Simulation summary

GaN (gallium nitride) by DFT-PBE → volume 11.8 Å³/atom [lab value: volume 11.52 Å³/atom (diffraction)]
Ni3Cd3AlAs in Pmm2, at 5 GPa by DFT-PBEsol → volume 14.7 Å³/atom
MoCd₆ in Fm-3m, No. 225 by DFT-PBEsol → volume 20.9 Å³/atom
ordered Cd₀.₇₅Zn₀.₂₅S in Cm, No. 8 by Stillinger-Weber (force field) → volume 23.5 Å³/atom
YNbCoPd in Amm2, at 6 GPa by DFT (r2SCAN) → volume 17.1 Å³/atom
AlScO₃ in Pnma, No. 62 by DFT-PBEsol → volume 10.4 Å³/atom [lab value: volume 9.30 Å³/atom (293 K, diffraction)]
hexagonal gadolinium oxide by DFT-PBEsol → volume 13.9 Å³/atom [lab value: Gd2O3 (Ia-3): volume 15.80 Å³/atom (293 K, diffraction)]
ordered InSe₀.₅S₀.₅ in P-6m2, No. 187, (0001)-plane biaxial strain: +1% by vdW-DF-C09 → volume 27.9 Å³/atom
TiMoS₄ in P-6m2, No. 187, at 2 GPa by PBE+D3(BJ) → volume 17.1 Å³/atom
Cr₃SnN in R-3m, No. 166, (11-20)-plane biaxial strain: -1% by CHGNet 0.3.0 (machine-learned potential) → volume 12.1 Å³/atom
TaWCo₆ in P4/mmm, No. 123, (001)-plane biaxial strain: -0.8% by DFT-PBEsol → volume 11.3 Å³/atom
RbLi₂CuO₂ in I4mm, No. 107 by AM05 → volume 13.9 Å³/atom